Simulation summary

According to MACE-MPA-0 (machine-learned potential), wurtzite HgTe has a Voigt–Reuss–Hill shear modulus of 13.20 GPa, a VRH Young's modulus of 35.19 GPa, an elastic constant C<sub>11</sub> of 56.11 GPa, an elastic constant C<sub>12</sub> of 30.38 GPa, an elastic constant C<sub>13</sub> of 21.70 GPa and an elastic constant C<sub>33</sub> of 56.59 GPa. In experiments on HgTe (F-43m), the shear modulus is 14.7 GPa and the Young's modulus is 39.4 GPa (290 K, Hill average from single-crystal stiffnesses).
At the rSCAN level, ordered Na<sub>0.5</sub>Li<sub>0.5</sub>Te [No. 194] (external pressure of 1.5 GPa) (remark: doubtful: so small a gap may close between the k-points) shows a computed VBM–CBM gap of 0.1 eV.
At the r2SCAN meta-GGA level, HfTiO4 [P4/mmm] (remark: doubtful) shows a harmonic mean of the directional hole effective masses of 0.627 m_e.
According to RPBE, a two-dimensional structure of VTe<sub>2</sub> has a net magnetic moment μ of 0.3 Bohr magnetons per atom.
At the GGA-PBEsol level, Ti<sub>3</sub>AlC<sub>2</sub> MAX phase ((0001) in-plane biaxial strain of -3%) shows a strain energy E<sub>s</sub> of 31.30 meV atom⁻¹ and a mean biaxial stress (tension positive) of -13.98 GPa.
According to PBE+D3(BJ), YOI [P4/nmm] has a static k value of 13.
At the SevenNet-0 (machine-learned potential) level, SbNb<sub>2</sub>VO<sub>10</sub> [No. 6] shows a volume per atom of 14 Å³ per atom.
At the SevenNet-l3i5+D3(BJ) (machine-learned potential) level, Y<sub>2</sub>HfTiO<sub>7</sub> [No. 8] ((010) in-plane biaxial strain of -2%) shows a strain energy E<sub>s</sub> of 5.815 meV atom⁻¹ and a mean biaxial stress (tension positive) of -2.984 GPa.
According to DFT-LDA, ordered NbAs<sub>0.25</sub>P<sub>0.75</sub> [No. 8] ((001) in-plane biaxial strain of +2%) has a longest P–neighbour distance in the first coordination sphere of 2.551 Å and a strain along the (001) plane normal of -1.681 %.
According to GGA-PBEsol, a two-dimensional structure of NbZrSnSe<sub>6</sub> has a ⟨d<sub>NN</sub>⟩ of 2.620 Å, a height difference Δz between the highest and lowest atoms of 3.118 Å, a cell length a of 6.507 Å and a mean bond length between the Nb site and its 6 nearest neighbours of 2.594 Å.
At the PET-OMAD-S (machine-learned potential) level, zinc-blende BeO shows a relative energy vs. the wurtzite polymorph of 6.81 meV atom⁻¹.
At the DFT-LDA level, L10 NiFe [No. 123] (sheared by +5.4% between the [110] and [001] axes) shows a DOS within ~0.2 eV of E<sub>F</sub> of 0.610 states/eV per atom, a ⟨v<sub>F</sub>⟩ of 4.777 10⁵ m/s, a spin polarisation in the vicinity of the Fermi level of -38.48 %, a max. atomic spin moment m<sub>s</sub> of 2.638 μB, a strain energy E<sub>s</sub> of 14.79 meV atom⁻¹ and a stress in shear of 8.230 GPa. Experiment gives unstrained Fe0.5Ni0.5 (alloy, Fm-3m) an ordered moment of 2.6 μB (for Fe, neutron diffraction and magnetometry).
At the r2SCAN meta-GGA level, HfTiMo2Si8 [Pm] (-1.6% biaxial strain in the (100) plane) shows a volume per atom of 15 Å³ per atom.
According to SevenNet-0+D3(BJ) (machine-learned potential), Na<sub>3</sub>As [No. 225] (uniaxial strain ∥ [110]: -1.5%, transverse dimensions constant) has a wavenumber of the lowest-lying optical phonon at the Brillouin zone centre (negative if imaginary) of 89.45 cm⁻¹.
At the MACE-MPA-0 (machine-learned potential) level, In<sub>2</sub>BP<sub>2</sub>As [No. 156] shows a formation energy per atom of 0.2 eV/atom.
At the DFT-LDA level, MgCoGe<sub>2</sub>N<sub>4</sub> [No. 8] shows a density of states at the Fermi level of 0.604 states/eV per atom, a spin polarisation in the vicinity of the Fermi level of -70.82 % and a max. atomic spin moment m<sub>s</sub> of 1.791 μB.